crystal; symmetry; system; functional; remark; result; experiment
trigonal Ru3SiGe4; P3m1; -; PET-MAD-S 1.6 (machine-learned potential); -; bulk modulus 120 GPa; -
CaTiAsBr; Pmm2; -; DFT-PBE; -; net magnetization 0.47 μ_B/atom; -
Pd4GeSi3; Pmc21; -; SevenNet-0 (machine-learned potential); doubtful: it relaxed to a cell whose proportions differ from the given one's by over 8%; average volume per atom 15.3 Å^3/atom; -
tetragonal Ba2ScNbO6; P4/mmm; 7.5 GPa; DFT-PBEsol; -; average volume per atom 13.2 Å^3/atom; -
TiGeO4; P21/c; -4.5% uniaxial strain along [100], other dimensions held; DFT-PBEsol; -; "ΔE vs. the undeformed cell 25.25 meV/atom; stress along the uniaxial loading direction (positive for tension) -17.65 GPa"; -
beta-quartz silica; -; -; HSE06@PBE; -; theoretical direct gap Eg,dir 7.655 eV; SiO2 (P42/mnm): optical gap = 8.75 eV (single crystal, 290 K, optical absorption threshold)
Mg7Gd6Cu16; Fm-3m; -; PBE+U; -; a 12.80 angstrom; -
tetragonal Pb3ZrTi2O9; P4mm; under uniaxial strain of +1% in the [110] direction; DFT-PBE; -; mean strain normal to the load axis -0.801 %; -
rhombohedral Pb7S4Se3; R-3m; R-3m ordering, 14% unlike pairs; SCAN; doubtful: it includes the strain energy of another functional's geometry; formation energy -0.61 eV atom⁻¹; -
monoclinic ordered Ge1.5Si1.5N4; Pm; under uniaxial strain of +0.5% in the [001] direction; MACE-MPA-0 (machine-learned potential); -; "ΔE vs. the undeformed cell 0.222 meV/atom; stress along the uniaxial loading direction (positive for tension) 1.228 GPa"; -
BiSbTe3; -; two-dimensional structure; PBE+D3(BJ); -; valence band maximum below the vacuum level 5.05 eV; -
PbCdSeTe; R3m; -3% uniaxial strain along [11-20]; DFT (LDA); -; average volume per atom 26.5 Å^3/atom; -
trigonal TiTaC; P3m1; at the lattice parameters of TiMoC; DFT-PBEsol; -; "average nearest-neighbor distance ⟨dNN⟩ 2.102 angstrom; mean distance between the tantalum site and the 3 closest atoms 2.141 angstrom"; -
hexagonal NaAuTe; P63/mmc; under uniaxial strain of +1% in the [0001] direction; PBE+D3(BJ); -; lowest zone-center optical phonon frequency (negative if imaginary) -32.47 cm^-1; -
body-centered cubic iridium; -; -; WC; doubtful: it includes the strain energy of another functional's geometry; total energy with respect to the face-centered cubic phase 671.8 meV/atom; -
cubic Cs2RbAsBr6; Fm-3m; +1% equibiaxial strain in (001); DFT (r2SCAN); -; electron effective mass 0.54 m_0; -
monoclinic Ga2AlN3; Cm; (001) in-plane biaxial strain of +1.5%, no out-of-plane cell relaxation; DFT-PBE; -; theoretical direct gap Eg,dir 2.208 eV; Ga2AlN3 (alloy, P63mc): band gap = 4.09 eV (film, photoluminescence peak)
Ca2GaSb; Amm2; -; PET-OMAD-S (machine-learned potential); -; average volume per atom 26.9 Å^3/atom; -
BiInN2; P4/mmm; -; PET-MAD-S 1.6 (machine-learned potential); -; "second-order elastic constant C44 84.68 GPa; ν_VRH 0.266; longitudinal sound velocity vl (polycrystalline) 5.153 km s⁻¹; polycrystalline shear wave velocity 2.909 km s⁻¹; Debye temperature from elastic constants 393.1 K"; -
tetragonal CrTiHfN3; I4mm; -; DFT-PBE; -; "N(E) within ~0.2 eV of EF 0.361 states/eV per atom; spin polarization near the Fermi level -9.62 %; largest on-site spin moment 2.141 Bohr magnetons"; -
rhombohedral ordered InP0.5Sb0.5; R3m; 8 GPa; DFT-PBE; doubtful; N(E) within ~0.2 eV of EF 0.037 states/eV per atom; -
monoclinic Pd3IrPt2Ge3; Pm; -3% equibiaxial strain in (010); DFT (r2SCAN); -; "N(E) within ~0.2 eV of EF 0.263 states/eV per atom; direction-averaged in-plane stress σip (positive for tension) -7.335 GPa"; -
orthorhombic MnRuPt2Ni4; Pmm2; -; DFT-PBE; -; theoretical energy gap 0.00 eV; -
orthorhombic SbGa2P2As; Imm2; -1% equibiaxial strain in (100); PET-OMAD-S (machine-learned potential); -; "ΔE vs. the undeformed cell 1.825 meV/atom; direction-averaged in-plane stress σip (positive for tension) -1.312 GPa"; -
tetragonal MnPtNi6; P4/mmm; -; DFT-PBEsol; -; net magnetization 0.82 μ_B/atom; -
Ba2YCu3O8; P4/mmm; at 4 GPa; DFT (r2SCAN); -; average volume per atom 12.0 Å^3/atom; -
alpha-cesium chloride; Pm-3m; -; B3PW91; -; theoretical energy gap 7.13 eV; band gap = 8.0 eV
C40 chromium disilicide; P6222; 4.5 GPa; DFT (r2SCAN); without LO-TO splitting; ω_max(Γ) 506 cm^-1; CrSi2 (P6222): highest zone-centre phonon = 456 cm⁻¹ (the highest Raman-active mode, at 295 K, by Raman spectroscopy, on a single crystal)
Pb2SnTiO6; P4mm; +1% biaxial strain in the (001) plane; DFT (r2SCAN); -; average volume per atom 13.4 Å^3/atom; -
Rb2SnO2; P212121; -1.5% biaxial strain in the (001) plane, other dimensions held; DFT-PBE; -; lowest zone-center optical phonon frequency (negative if imaginary) 29.31 cm^-1; -
cubic Fe3GaB; Pm-3m; treated as non-magnetic; DFT-PBE; -; energy relative to the ferromagnetically initialized state 228.6 meV per Fe atom; -
orthorhombic CaSrZr2O6; Amm2; -; MACE-MPA-0 (machine-learned potential); without LO-TO splitting; ω_max(Γ) 776 cm^-1; -